lonsdaleite Ge, (0001)-oriented surface, 16.5 Å thick hydrogen-passivated film; DFT-PBEsol; surface energy γ relative to the bulk crystal and gas-phase H$_{2}$ 0.314 J m⁻²
SnTi$_{3}$ [Cmcm], (001)-oriented surface, 7.1 Å thick film; PET-OMAD-S (machine-learned potential); surface formation energy 1.69 J m⁻²
Ga$_{5}$Sb$_{4}$As [I$\bar{4}$]; DFT-PBE; calculated energy band gap 0.00 eV; vs measured: GaAs0.2Sb0.8 (alloy, F-43m): band gap 0.68 eV (polycrystal, 300 K, optical)
Hg$_{3}$Cd$_{3}$S$_{3}$TeSe$_{2}$ [P31m], (10$\bar{1}$0)-oriented surface, 12.8 Å thick film; DFT-PBEsol; electron affinity (EA) 4.79 eV
Al$_{2}$NP [R3m], Se-on-P substitution, 1 of 7 replaced; DFT-PBEsol; a-axis length 3.452 Å; c lattice constant 17.51 Å; ⟨d⟩ from the doped site to its 4 NNs 2.393 Å; relative change in volume per atom 0.581 %
Ga$_{4}$AsSb$_{3}$ [P3m1]; DFT-PBE; a-axis length 4.303 Å; c lattice constant 14.18 Å
Pd$_{5}$Sr [P6/mmm]; DFT (LDA); DOS near E$_{F}$ (about ±0.4 eV) 0.811 states/eV per atom
InGaAlP3 [P3m1], Si substituting for Al (site 1 of 2), 1 in 6; SevenNet-l3i5 (machine-learned potential); energy of substitution 1.04 eV
GeSiO$_{4}$ [P2$_{1}$/c]; HSE06@PBE; calculated minimum direct band gap 4.572 eV
beta-MoTe$_{2}$; PBE+D3(BJ); a-axis length 6.336 Å; lattice constant b 3.468 Å; c lattice constant 13.28 Å; mass density 8.016 g/cm^3; ⟨d$_{NN}$⟩ 2.729 Å; ∠(a, c) of the conventional cell 94.19 degrees; vs measured: a = 6.328, b = 3.477 Å (1T' monoclinic, 300 K, monoclinic setting, neutron powder diffraction, on the paper's own axes), density 7.67 g/cm³ (β, monoclinic)
Mo$_{3}$TiC$_{2}$N$_{2}$ [P$\bar{3}$m1], S-on-C substitution, 1 of 8 replaced; PET-OMat-S (machine-learned potential); energy of substitution 0.46 eV
AgLi$_{3}$ [P6$_{3}$/mmc]; RPBE (remark: doubtful: it includes the strain energy of another functional's geometry); ΔH$_{f}$ -0.14 eV/atom